| formula | space group | case | experiment | functional | result |
|---|---|---|---|---|---|
| Bi3CoHf5 | P63/mcm | - | - | DFT-r2SCAN | largest atomic moment 0.63 μB; size of the spin polarisation at Fermi level 0.0 % |
| Rh6NaGeAs3 | P-6m2 | - | - | DFT-r2SCAN | density 9.30 g/cm³; cohesive energy 4.78 eV/atom; states at Fermi level 0.413 per eV per atom |
| Ti7F27 | C2/m | - | - | r²SCAN+U | energy of formation -3.59 eV/atom |
| cubic cesium tin chloride | - | - | band gap = 2.83 eV (cubic perovskite, powder, 300 K, UV-visible diffuse reflectance) | DFT-HSE06 | calculated band gap 1.14 eV |
| CrKCl3 | I4/mcm | - | - | r²SCAN+U | volume 24.8 Å³/atom |
| Ba2TiO4 | P21/c | - | - | DFT-HSE06 | calculated band gap 5.76 eV |
| lutetium pyrogermanate | C2/m | - | - | DFT-r2SCAN | density 6.76 g/cm³; cohesive energy 6.11 eV/atom |
| Mg3Pd | P63/mmc | - | - | DFT-r2SCAN | calculated band gap 0.00 eV |
| calcium metaborate | Pbcn | nonmagnetic calculation | - | r²SCAN+rVV10 | bulk modulus 88 GPa |
| NaTaN2 | R-3m | no spin | - | DFT-r2SCAN | density 8.10 g/cm³; cohesive energy 5.77 eV/atom |
| cubic Laves phase Be2Ta | - | - | - | DFT-PBE | energy of formation -0.19 eV/atom |
| niobium monoxide | P63/mmc | - | NbO (Pm-3m): cohesive energy = 7.3 eV per atom (heat of atomization of crystalline solid); NbO (cubic, Pm-3m): density = 7.3 g/cm³ (theoretical density) | DFT-PBE | density 8.23 g/cm³; energy above competing phases 385 meV/atom; cohesive energy 6.69 eV/atom; states at Fermi level 0.47 per eV per atom |
| Li4Pt5O12 | C2/c | - | - | DFT-r2SCAN | net moment 0.00 μB/atom |
| NiFe7 | Im-3m | - | - | DFT-r2SCAN | energy of formation -0.04 eV/atom |
| AgAu2Sn2 | P-3m1 | no spin | - | DFT-r2SCAN | density 10.91 g/cm³; cohesive energy 3.31 eV/atom; states at Fermi level 0.31 per eV per atom |
| MnSb2O6 | P42/mnm | - | - | r²SCAN+U | density 6.21 g/cm³; energy above competing phases 9 meV/atom |
| VNbTi4Li4F30 | I41/a | - | - | r²SCAN+rVV10 | volume 12.6 Å³/atom |
| SiNF | Pmn21 | - | - | optB86b-vdW | volume 11.6 Å³/atom |
| Mn2CoF6 | C2/m | - | - | r²SCAN+U | volume 11.8 Å³/atom |
| Cs4Ge9 | I4mm | - | - | DFT-r2SCAN | density 4.09 g/cm³; energy above competing phases -20 meV/atom; cohesive energy 3.11 eV/atom |
| ZnCuNi2 | I4/mmm | - | - | r²SCAN+rVV10 | density 9.23 g/cm³; energy above competing phases 24 meV/atom; cohesive energy 4.01 eV/atom; states at Fermi level 0.51 per eV per atom |
| CrCuF6 | P312 | - | - | r²SCAN+U | volume 10.5 Å³/atom |
| BaCdS2O8 | P321 | - | - | DFT-r2SCAN | energy of formation -1.97 eV/atom |
| Bi2SnTl3Cs3 | Pmn21 | - | - | DFT-PBE | density 5.60 g/cm³; cohesive energy 2.08 eV/atom |